* hexagonal SrNi5 (space group P6/mmm): PET-OMat-S (machine-learned potential) stiffness matrix element C44 64.71 GPa, Poisson's ratio νH in the Hill approximation 0.291, polycrystalline longitudinal sound velocity 5.061 km/s, polycrystalline transverse sound velocity 2.748 km/s, θD^el 375.4 K
* hexagonal Ca2Sc2CAs2 (space group P-6m2), under uniaxial strain of +3.6% in the [0001] direction, other dimensions fixed: PBEsol elastic strain energy 9.823 meV per atom, σ (uniaxial, tension positive) 3.963 GPa
* IrO2 (space group P42/mnm): PBEsol cell volume per atom 10.6 Å³ per atom; vs expt.: volume 10.68 Å³/atom (diffraction)
* monoclinic WSeTe (space group Pm), biaxial ε∥ = +1%, (001) plane: PBE electronic density of states near the Fermi level (within about 0.4 eV) 0.309 states/eV per atom
* orthorhombic ordered PbZr0.5Ti0.5O3 (space group Amm2): PBE cell volume per atom 14.2 Å³ per atom
* monoclinic Sb2RuFeO6 (space group C2/m), 5 GPa: PBE electronic density of states near the Fermi level (within about 0.2 eV) 0.618 states/eV per atom, spin polarization near the Fermi level -40.30 %
* orthorhombic GaAl2As3 (space group Imm2), biaxial ε∥ = +3%, (001) plane: GFN1-xTB (tight binding) cell volume per atom 22.9 Å³ per atom
* LaYO3 (space group P3m1): PBEsol calculated E_gap 3.71 eV
* B8N7P (space group Fmm2): LDA cell volume per atom 9.6 Å³ per atom
* epsilon-cobalt monosilicide: PBE VRH shear modulus G 117.0 GPa, VRH-averaged elastic modulus E 298.0 GPa, stiffness matrix element C11 368.0 GPa, stiffness matrix element C44 120.9 GPa, polycrystalline transverse sound velocity 4.193 km/s, θD^el 627.6 K; vs expt.: C11 345.3 GPa (single crystal, 300 K), C44 115.9 GPa (single crystal, 300 K), Debye temperature 625 K (single crystal, from elastic constants, from measured low-temperature elastic constants)
* KBS2 (space group R3m): PET-OMat-S (machine-learned potential) cell volume per atom 20.4 Å³ per atom; vs expt.: KBS2 (R-3c): volume 24.41 Å³/atom (diffraction)
* monoclinic ordered Zr0.25Ti0.75N (space group C2/m): WC electronic density of states near the Fermi level (within about 0.2 eV) 0.404 states/eV per atom